Calculated properties

CaO8Ti4 in R-3m, N_O defect (site 2 of 2), 12.5% N substitution; DFT (r2SCAN); a: 5.920 Å; lattice constant c: 16.81 Å; average of the 3 shortest interatomic distances from the doping site: 1.947 Å; relative variation of the volume per atom: 0.738 %
Ag2SiTe3 in Cc; DFT (r2SCAN); a: 7.523 Å; lattice parameter b: 13.53 Å; lattice constant c: 7.471 Å; theoretical density: 5.707 g/cm³; nearest-neighbor distance averaged over all atoms: 2.599 Å; conventional unit cell angle β: 106.5 deg
Hf3PdNiSi3 in Amm2; DFT (r2SCAN); a: 12.93 Å; lattice parameter b: 3.851 Å; lattice constant c: 10.12 Å
C2CrU in Pnma; DFT (r2SCAN); a: 5.469 Å; lattice parameter b: 3.125 Å; lattice constant c: 10.68 Å; vs observed: a = 5.433, b = 3.231 Å (on the paper's own axes)